At the HSE level, the (010) surface of Tl4Ta2S11 (P-1) (ending in S over Tl (out of TlS), S, S, S (out of TlS), Ta and S, from the bulk band edges) shows an E_vac − E_CBM of 3.20 eV. At the r²SCAN level, the (10-10) face of Sr2Mg17 intermetallic (P6_3/mmc, hexagonal) (terminated by 4 Mg, with SrMg6 beneath) shows a work function Φ of 3.52 eV. According to r²SCAN with HSE06 band edges, C substituting for O (C_O) in strontium germanate (SrGeO3) (P-1, triclinic) (site 2i at 0.31 0.63 0.67, in the growth that favours it most) (remark: further charges may be stable) has an E_form at the VBM (q = -2) of 10.94 eV. According to r²SCAN with HSE06 band edges, the niobium rhodium germanide NbRhGe (F-43m, cubic) has a p-type Fermi-level pinning energy relative to the valence band maximum of 0.10 eV and an n-type doping limit below the CBM of -0.49 eV. In the lab, SiO2 (P41212) shows a volume of 14.27 Å³/atom (296 K, diffraction). According to r²SCAN, α-cristobalite SiO2 (P41212) has a V/N of 14.3 Å3/atom. According to HSE, the (001) surface of α-RuP4 (P21/c) (ending in half a plane of P over P, from the bulk band edges) has an E_vac − E_CBM of 4.15 eV. According to r²SCAN, a random alloy of Zn0.938Ni0.062O (P63mc) has an average first-neighbour Zn–O interatomic distance of 1.97 Å and an average first-neighbour Ni–O interatomic distance of 1.97 Å. At the r²SCAN level, the (010) face of clinosafflorite (cobalt diarsenide) (As-terminated, with Co beneath, from the bulk band edges) shows an ionisation energy of 5.19 eV. At the r²SCAN with HSE06 band edges level, Li on Ca's site in CaY2ZrO6 (R3) shows an E_ZPL (electron capture, initial charge 0) of 5.09 eV, a Franck–Condon shift for electron capture at charge 0 of 1.21 eV, a mean phonon energy E_ph for capture of an electron by the 0 charge state of 51 meV, a lower bound on the Huang–Rhys factor S for electron capture in charge state 0 of 23.9, a classical barrier for nonradiative electron capture in the 0 charge state of 3.10 eV and a luminescence peak if a centre of charge 0 captures an electron radiatively of 3.88 eV. According to r²SCAN, the (001) face of titanium vanadium nitride TiVN2 (P4/mmm, tetragonal) (VN-terminated, with TiN beneath and, on the other side, TiN-terminated, with VN beneath) has a mean surface energy γ of 1.48 J m-2 and an average tensile surface stress (τ_11 + τ_22)/2 of 4.4 N/m. At the r²SCAN+rVV10 with HSE06 band edges level, antisite Cs on the Na sublattice (Cs_Na) in cesium sodium telluride CsNaTe (P4/nmm, tetragonal) shows an E_ZPL (electron capture, initial charge +1) of 2.72 eV, a Franck–Condon shift for electron capture at charge +1 of 0.46 eV, a mean phonon energy E_ph for capture of an electron by the +1 charge state of 12 meV, a lower bound on the Huang–Rhys factor S for electron capture in charge state +1 of 39.6, a classical barrier for nonradiative electron capture in the +1 charge state of 2.78 eV and a luminescence peak if a centre of charge +1 captures an electron radiatively of 2.26 eV. At the HSE level, a substitutionally disordered alloy of GdV0.625Ga0.375O3 (Pnma, orthorhombic) shows a calculated band gap E_g of 2.49 eV. At the r²SCAN level, the (100) face of breyite (calcium metasilicate) (P-1, triclinic) (terminated by O (out of CaO), with O, Ca (out of CaO) and SiO beneath) shows a calculated surface electronic gap of 4.29 eV. At the r²SCAN level, the (10-10) face of HoMgIn intermetallic (P-62m, hexagonal) (In-terminated, with Ho beneath and, on the other side, Mg-terminated, with HoMgIn beneath) shows a mean surface energy γ of 1.22 J m-2 and an average tensile surface stress (τ_11 + τ_22)/2 of 0.7 N/m. At the r²SCAN level, the (110) face of copper tin tungsten sulfide Cu6SnWS8 (F-43m, cubic) (terminated by half a layer of Cu4S4, with Cu2SnWS4 beneath) shows a γ_surf of 0.38 J m-2. At the HSE level, the (101) face of strontium samarium copper sulfide SrSmCuS3 (Pnma, orthorhombic) (Cu-terminated, with half a layer of S and S beneath, from the bulk band edges) (remark: 4f levels left out) shows an E_vac − E_CBM of 4.16 eV.